Pt4MgCa2Ge3 (P-4m2), biaxially strained by -1% in the (110) plane | HSE06 | DOS within ~0.2 eV of E_F: 0.422 states/eV per atom
Y2PbC (P63/mmc), on the lattice of Y2SnC | r²SCAN+SOC | theoretical band-gap energy: 0.00 eV
AlGaN2 (Cm), biaxially strained by +1.5% in the (100) plane | AM05 | average electron effective mass: 0.24 m0
Be3MgTe4 (P-43m) | r2SCAN | average electron effective mass: 0.42 m0
HgMgS2 (P3m1) | HSE06 | ΔE_f: -0.90 eV atom⁻¹
CrPtF6 (P-1), spins alternating (010) planes | r2SCAN | net magnetization: 0.00 μ_B/atom
W2TiMoTe8 (P3m1), -0.8% uniaxial strain along [1-100] | mBEEF | DOS within ~0.4 eV of E_F: 0.269 states/eV per atom
Ba4AgAuO6 (Cmcm) | r2SCAN | hole effective mass m_h* harmonically averaged over directions: 0.866 m0
PdPtLa2 (Pmc21) | HSE06 (remark: doubtful: it includes the strain energy of another functional's geometry) | ΔE_f: -1.15 eV atom⁻¹
Al2Ir4WMo (P4/mmm) | PET-OMat-S (machine-learned potential) | average volume per atom: 14.4 Å^3/atom
Sc3ZrNi2 (P4/mmm) | MACE-MPA-0 (machine-learned potential) | lowest optical phonon frequency at Γ (imaginary shown as negative): 74.72 cm-1
In5Te6 (C2/m) | r2SCAN | shortest Te–neighbor distance in the first coordination shell: 2.987 Å | maximum first-shell Te–neighbour separation r_max: 3.105 Å
Te (P41) | QSGW | theoretical band-gap energy: 0.56 eV [experimental value: Te (P3121): band gap 0.33 eV (0 K)]
SnHf3O8 (R-3m) | PBEsol | average volume per atom: 10.7 Å^3/atom
Al7InP2As6 (Pm) | HLE17 | average electron effective mass: 0.16 m0
C6H14N2Te10 (P-1), -2.4% [100] uniaxial strain | rVV10 | hole effective mass m_h* harmonically averaged over directions: 1.088 m0 | ΔE vs. the undeformed cell: 0.093 meV per atom | uniaxial stress (+ tensile, − compressive): 0.036 GPa
GaInS3 (P61), at a pressure of 4.5 GPa | r2SCAN | theoretical E_g^dir: 2.793 eV [experimental value: GaInS3 (P61) at ambient pressure: band gap 2.73 eV (imaging spectroscopic ellipsometry)]
GaPt5As (P4/mmm), shear strain of +4.5% between the [100] and [001] directions | r2SCAN | theoretical band-gap energy: 0.00 eV
Al10IrCu (Pmmm), shear strain of +6.75% between the [010] and [001] directions | r2SCAN | mean nearest-neighbour (NN) spacing: 2.657 Å | shortest Cu–neighbor distance in the first coordination shell: 2.543 Å | maximum first-shell Cu–neighbour separation r_max: 2.843 Å
wurtzite boron monophosphide, shear strain of +4.5% between the [1-100] and [11-20] directions | GFN1-xTB (tight binding) (remark: doubtful) | average electron effective mass: 0.58 m0 [experimental value: unstrained BP (zincblende, F-43m): electron mass 0.67 m_e (300 K)]
AuUCsTe3 (Cmcm), biaxially strained by +1.2% in the (010) plane | PBEsol+SOC | DOS within ~0.4 eV of E_F: 0.939 states/eV per atom | maximum site-projected spin moment: 1.752 Bohr magnetons | maximum magnitude of the site-projected orbital moment: 2.769 Bohr magnetons
HfLi2Na2S2O2 (C2/m) | HSE06 | theoretical band-gap energy: 2.86 eV
Al2Ca2Te5 (P-3m1), +1.6% (0001) biaxial strain, out-of-plane dimension fixed | HSE03 | theoretical band-gap energy: 0.77 eV
fcc Ar (Fm-3m) | HSE06+D3 | Poisson's ratio (Voigt–Reuss–Hill average): 0.290 [experimental value: Poisson's ratio 0.25 (solid, 0 K, sonic)]
Ga6InSb7 (R3) | TM | theoretical E_g^dir: 0.222 eV
C29H23OP (Cc) | HSE06+D3(BJ) | theoretical E_g^dir: 4.468 eV
Cu3LiNa2C6 (R32), using the Na2LiAu3C6 cell parameters | PBEsol | average electron effective mass: 0.45 m0
Heusler FeCo2Si | BEEF-vdW | net magnetization: 1.38 μ_B/atom [experimental value: saturation moment per atom 1.5 μB (L2_1 Heusler)]
Cd2BeS2Se (Imm2) | PBE0@PBE | theoretical E_g^dir: 3.219 eV
GaAu6 (R-3), at a pressure of 5 GPa | r2SCAN | unit cell dimension a: 11.84 Å | c-axis length: 2.928 Å | theoretical density: 17.55 g cm⁻³ | mean nearest-neighbour (NN) spacing: 2.624 Å | ⟨d⟩ from the Ga site to its 8 NNs: 2.700 Å
C6H3Cl2NO2 (P21/m) | GW (G0W0 from r²SCAN) | theoretical E_g^dir: 5.407 eV
SnSr2I6 (R-3m) | HLE17 | theoretical E_g^dir: 2.849 eV